DFT results

G0W0 with spin-orbit coupling gives CaPbCl4 (space group P4/mmm) a calculated energy gap of 4.84 eV.
DFT (r2SCAN) gives cubic CaSiO3 perovskite (space group Pm-3m) a calculated energy gap of 4.89 eV.
r2SCAN+rVV10 predicts that RbAgTe (space group Pmma) has a calculated energy gap of 1.55 eV.
DFT-PBE predicts that Tl2YSbS4 (space group P2/m) has a calculated energy gap of 0.73 eV.
GW (G0W0@r2SCAN) gives calcium thiocyanate (Ca(SCN)2) (space group P-42_1m) (start: r²SCAN) a calculated energy gap of 5.82 eV.
hybrid DFT (HSE06) predicts that NaLiPdTe2 (space group Cmc2_1) has a calculated energy gap of 0.90 eV.
hybrid DFT (HSE06) predicts that NaSH (space group P21/m) has a calculated energy gap of 4.52 eV.
DFT-PBEsol gives MgRh4Al3 (space group P4/mmm) a calculated energy gap of 0.00 eV.
DFT (r2SCAN) gives tetragonal strontium magnesium molybdate a calculated energy gap of 2.57 eV. In the lab, it shows a band gap of 2.7 eV (powder, diffuse reflectance).
GW (G0W0@r2SCAN) predicts that KAlTe2 (space group I4/mcm) has a calculated energy gap of 3.14 eV.
r2SCAN+rVV10 gives SrPbI4 (space group Pmc2_1) a calculated energy gap of 2.57 eV.
hybrid DFT (HSE06) gives PbScO2F (space group P4mm) a calculated energy gap of 3.65 eV.